compound & space group & system & method & volume [Å³/atom] & lab value \\
\hline
AlO$_{4}$V & P2/c & - & CHGNet 0.3.0 (machine-learned potential) & 9.5 & - \\
In$_{2}$IrMg$_{4}$Pt & P$\bar{6}$m2 & - & PET-OMat-S (machine-learned potential) & 19.8 & - \\
ordered In$_{0.2}$Ga$_{0.8}$P$_{0.4}$As$_{0.6}$ & R3m & -1.2% biaxial strain parallel to (0001) & r²SCANh & 22.3 & - \\
TiB & P21/m & - & r²SCAN+SOC & 10.6 & TiB (Pnma): volume 10.67 Å³/atom (diffraction) \\
TiPdCuIn & F-43m & - & PBEsol & 15.4 & - \\
FeINaO$_{6}$ & P312 & - & MACE-MPA-0+D3(BJ) (machine-learned potential) & 12.7 & - \\
Pb7SnSe8 & P4/mmm & - & PBEsol & 28.2 & - \\
ordered Mg$_{0.4}$Cd$_{0.2}$Zn$_{0.4}$Se & I$\bar{4}$m2 & - & MACE-MPA-0 (machine-learned potential) & 26.3 & - \\
ordered PbSi$_{1.5}$Ge$_{2.5}$ & R3m & - & HSE06 & 25.1 & - \\
MoP$_{2}$ & C2/m & +3% biaxial strain parallel to (001) & PBEsol & 14.9 & - \\
wurtzite CSi & - & under uniaxial strain of +0.8% in the [1$\bar{1}$00] direction & PET-OMat-S (machine-learned potential) & 10.6 & unstrained CSi (P63mc): volume 10.34 Å³/atom (diffraction) \\
Br$_{6}$CsHgLa & P312 & under 1 GPa & PET-OMat-S (machine-learned potential) & 40.5 & - \\
La$_{2}$RhSe & P4/mmm & - & MACE-MPA-0 (machine-learned potential) & 27.5 & - \\
8H-SZn & - & -3.6% biaxial strain parallel to (10$\bar{1}$0) & MACE-MPA-0 (machine-learned potential) & 19.4 & unstrained SZn (8-layer polytype, P63mc): volume 19.71 Å³/atom (diffraction) \\
WZ InP & - & under uniaxial strain of +1.5% in the [1$\bar{1}$00] direction & GFN1-xTB (tight binding) & 26.9 & unstrained InP (F-43m): volume 25.03 Å³/atom (diffraction) \\
InGa3P2Sb2 & C2 & - & LDA & 24.7 & - \\